Crystal	Space group	Case	expt.	Method	Volume [Å³/atom]
Cs2KTlCl6	Fm-3m	-	-	r2SCAN+rVV10	33.1
GdRu₃C	Pm3̄m	-	-	DFT (r2SCAN)	14.3
CrNbF6	I4/mmm	-	volume 16.22 Å³/atom (293 K, diffraction)	DFT (r2SCAN)	17.1
SnH4	I-42m	-	-	rev-vdW-DF2	16.3
Ca₂CrRuO₆	P2₁/c	-	-	DFT (r2SCAN)	11.0
Cs₂CuAuSe₆	C2	-	-	DFT (r2SCAN)	31.4
Cu2FeGaS4	C2	-	-	r2SCAN+rVV10	18.1
Sr₅Co₂Fe₂O₁₁	Immm	-	-	r2SCAN+U	13.3
Ti₆O	P3̄1c	-	volume 15.49 Å³/atom (diffraction)	DFT (PBE)	15.4
LaBi	P4/mmm	no spin	-	DFT (r2SCAN)	32.4
RbMnCl₃	Pnma	-	-	r2SCAN+U+rVV10	25.5
Pt₃Bi₂S₂	I2₁3	-	volume 21.25 Å³/atom (diffraction)	DFT (PBE)	22.5